First-principles data

Q: What does r2SCAN+D3(BJ) give for InB26P27 (space group F-43m)?
A: The calculated largest gap near EF is 1.116 eV and the calculated energy gap between occupied and unoccupied states is 1.116 eV.

Q: What does r2SCAN-L give for Mg6Bi2N (space group Fm-3m)?
A: The calculated band gap Eg is 0.00 eV.

Q: What does B3PW91 give for orthorhombic BaPdS2 (space group Cmcm, no. 63)?
A: The calculated largest gap near EF is 1.679 eV and the calculated energy gap between occupied and unoccupied states is 1.679 eV.

Q: What does GGA-PBEsol give for cubic Bi2Pd (space group Fm-3m, no. 225)?
A: The cell volume per atom is 25.6 A^3/atom.
As measured, Bi2Pd (I4/mmm) has a volume of 24.46 Å³/atom (diffraction).

Q: What does revTPSS give for a neutral Ag vacancy in Mg4RhPd2Ag (space group R-3m) (32-atom cell, from the pure elements) (remark: doubtful: it includes the strain energy of another functional's geometry)?
A: The formation energy is 0.67 eV.

Task: estimate the HSE12 result for the (11-20) surface of hexagonal NbRuGe (space group P-6m2, no. 187) (slab thickness = 8.5 Å).
Answer: density of states N(E) averaged over approximately EF ± 0.2 eV 0.548 states/eV per atom

Task: estimate the HSEsol result for tetragonal CoC4N6 (space group P42/mnm, no. 136).
Answer: maximum atom-resolved spin moment 2.688 μ_B and median optical transition energy 10.32 eV
When CoC4N6 (Pnnm) is measured, the ordered moment is 2.67 μB (for Co, neutron powder diffraction).

Task: estimate the r²SCAN result for substitutional Ag on the Pd site (next to 4 Hf and 8 Pd) in tetragonal HfPd6Al (space group P4/mmm, no. 123) (on 1 of 24 sublattice sites).
Answer: substitution energy 0.80 eV

Q: What does HSE give for the (110) surface of tetragonal Au8Ge (space group I4/mmm, no. 139) (slab thickness = 6.2 Å)?
A: The calculated band gap Eg is 0.00 eV.

Task: estimate the GGA-PBEsol result for substitutional Lu on the Y site in rhombohedral YTaN2 (space group R-3m, no. 166) (on 1 of 7 sublattice sites).
Answer: density of states N(E) averaged over approximately EF ± 0.4 eV 0.325 states/eV per atom

Task: estimate the r2SCAN+rVV10 result for monoclinic PtNi3Si4 (space group P21/m, no. 11).
Answer: calculated band gap Eg 0.00 eV

Q: What does r2SCAN+D3(BJ)-ATM give for substitutional Br on the S site (site 1 of 7) in triclinic ordered MoVS3.5Se0.5 (space group P1, no. 1) (on 1 of 14 sublattice sites)?
A: The density of states N(E) averaged over approximately EF ± 0.4 eV is 0.419 states/eV per atom.

Task: estimate the r²SCAN result for cubic MgLaYAl (space group F-43m, no. 216).
Answer: lattice parameter a 7.562 Å, mass density 4.287 g/cc, mean distance to the closest neighbouring atom 3.274 Å and smallest interatomic separation 3.274 Å

Q: What does r²SCAN give for the (110) surface of cubic TiPdNiGa (space group F-43m, no. 216) (slab thickness = 4.2 Å)?
A: The density of states N(E) averaged over approximately EF ± 0.2 eV is 0.940 states/eV per atom.

Task: estimate the GGA-PBEsol result for Ti substituting for Ca in CaCo3Ga2 (space group P6/mmm) (1 in 6).
Answer: density of states N(E) averaged over approximately EF ± 0.4 eV 1.105 states/eV per atom, degree of spin polarisation around EF -46.25 %, M_tot per cell 11.55 μ_B and maximum atom-resolved spin moment 0.999 μ_B

Q: What does r2SCAN+rVV10 give for the (110) surface of tetragonal Zr2CoNiSb2 (space group I-42d, no. 122) (slab thickness = 6.4 Å)?
A: The work function φ is 4.08 eV.

Q: What does HSE give for substitutional vanadium on the U site in tetragonal Cs2UO4 (space group I4/mmm, no. 139) (on 1 of 5 sublattice sites)?
A: The calculated largest gap near EF is 3.049 eV, the calculated energy gap between occupied and unoccupied states is 0.351 eV, the M_tot per cell is 1 μ_B and the maximum atom-resolved spin moment is 0.206 μ_B.

Q: What does HSEsol give for the (11-20) surface of trigonal CsZnInCl6 (space group P312, no. 149) (slab thickness = 6.5 Å)?
A: The IP is 8.44 eV.

Task: estimate the HSE result for Ta2VO6 (space group P42/mnm) (remark: not the ground state).
Answer: calculated largest gap near EF 1.329 eV, calculated energy gap between occupied and unoccupied states 1.329 eV and maximum atom-resolved spin moment 2.303 μ_B

Q: What does GGA-PBEsol give for substitutional Pd on the Ni site in orthorhombic Ir2NiCu2Al3 (space group Cmm2, no. 35) (on 1 of 4 sublattice sites)?
A: The substitution energy is -0.22 eV.

Task: estimate the r²SCAN result for Na substituting for Ge (site 1 of 3) in CaGe2O5 (space group P-1) (1 in 8) (remark: doubtful: two programs disagree under PBEsol).
Answer: maximum atom-resolved spin moment 0.753 μ_B

Task: estimate the r2SCAN+SOC result for the (100) surface of orthorhombic LaRu2GeN (space group Cmcm, no. 63) (slab thickness = 5.9 Å) (remark: doubtful: it includes the strain energy of another functional's geometry).
Answer: γ_surf 1.78 J/m2

Task: estimate the r²SCAN result for CdZnTe2 (space group P3m1).
Answer: G_VRH 18.24 GPa, E_VRH 48.07 GPa, elastic stiffness c11 67.64 GPa, elastic stiffness c12 32.82 GPa, elastic stiffness c13 26.88 GPa and elastic stiffness c33 87.99 GPa

Task: estimate the r²SCAN result for trigonal La3GeS2 (space group P-3m1, no. 164).
Answer: density of states N(E) averaged over approximately EF ± 0.2 eV 0.393 states/eV per atom

Task: estimate the GGA-PBEsol result for a neutral Ti vacancy (site 2 of 2) in ZrTi3N2 (space group Amm2) (24-atom cell, from the pure elements).
Answer: formation energy 4.28 eV

Q: What does GGA-PBEsol give for a neutral Co-on-Ru antisite (next to 3 Co and 9 Ru) in Ru3Co (space group P-6m2) (36-atom cell, Co-rich)?
A: The formation energy is 0.31 eV.

Q: What does r²SCAN give for tetragonal Ba8AgAs5 (space group I-4, no. 82)?
A: The lattice parameter a is 10.07 Å and the lattice constant c is 9.981 Å.

Task: estimate the r2SCAN+rVV10 result for CdI2-type HfSe2.
Answer: lattice parameter a 3.752 Å and lattice constant c 6.207 Å
In experiments on HfSe2 (P-3m1), a = 3.75 Å (hexagonal).

Q: What does MACE-MPA-0 (machine-learned potential) give for WPd3Cu2 (space group P4/mmm)?
A: The ΔEf is -0.10 eV/atom.

Q: What does r²SCAN give for a neutral V vacancy (site 2 of 2) in VSb2Se4 (space group C2/m) (28-atom cell)?
A: The M_tot per cell is 7 μ_B and the maximum atom-resolved spin moment is 2.508 μ_B.

Task: estimate the GGA-PBEsol result for a neutral O vacancy (site 3 of 4) in BaNpP2O8 (space group C2/c) (48-atom cell).
Answer: average outward displacement of the defect's nearest neighbors -0.188 Å and displacement d_max of the most displaced host atom 0.231 Å

Q: What does optPBE-vdW give for monoclinic Ti6O11Cl (space group Cm, no. 8) (closely spaced dopants) (remark: doubtful: it includes the strain energy of another functional's geometry)?
A: The E_int of the pair (< 0 for attraction) is 0.510 eV.